VNbCrO6 (space group No. 65) by r²SCAN+U -> mass per unit volume 5.13 g/cc, energy above the convex hull of competing phases 14 meV/atom
cinnabar (mercury sulfide) by r²SCAN+rVV10 -> V/N 23.8 Å³ per atom; vs observed: volume = 23.55 Å³/atom (diffraction)
SrSb2O4 (space group C2) by DD-r²SCANH with spin-orbit coupling -> Eg^dir − Eg (DD-r2SCANH) 0.00 eV
PbAu2La2 (space group No. 127) by DFT (PBE) -> mass per unit volume 10.54 g/cc, cohesive energy 4.31 eV/atom, density of states at the Fermi level 0.62 per eV per atom
Pt2SeI2 (space group No. 119) by optB86b-vdW -> mass per unit volume 8.53 g/cc
InBaLiP2 (space group No. 26) by DFT (PBE) -> ΔHf -0.74 eV/atom
Na4Al3Si3O14 (space group No. 5) by DFT (PBEsol) (remark: the magnetic order is undecided) -> net magnetic moment μ 0.04 μB per atom
GaNa9S6 (space group No. 82) by DFT (r2SCAN) -> ΔHf -1.21 eV/atom